Calculated properties

* SiO2 (100) surface in Pna21, 12.7-Å-thick slab: hybrid DFT (HSE06) computed minimum vertical band gap 4.036 eV [lab value: bulk SiO2 (P42/mnm): optical gap = 8.75 eV (single crystal, 290 K, optical absorption threshold)]
* ordered Mg0.5Zn0.5Se (10-10) surface in P63mc, 3.6-Å-thick slab: hybrid DFT (HSE06) computed minimum vertical band gap 3.496 eV
* ordered ZnS0.5Se0.5 (11-20) surface in P3m1, 5.8-Å-thick slab: PBE+D3 computed minimum vertical band gap 2.594 eV
* PtAsBr in P3m1, sheet, 1 layer: DFT-PBEsol computed minimum vertical band gap 2.098 eV
* SnPbO2 in P4/nmm, ultrathin sheet, 1-layer-thick film: PBE0@PBE computed minimum vertical band gap 4.215 eV
* LaYO3 in P-3m1: DFT-PBE computed minimum vertical band gap 3.854 eV
* Zr2HfS6 in C2/m: HSE06@PBE computed minimum vertical band gap 1.861 eV
* HfGeO4 (010) surface in Cmmm, 6.7-Å-thick slab: DFT-PBEsol computed minimum vertical band gap 1.855 eV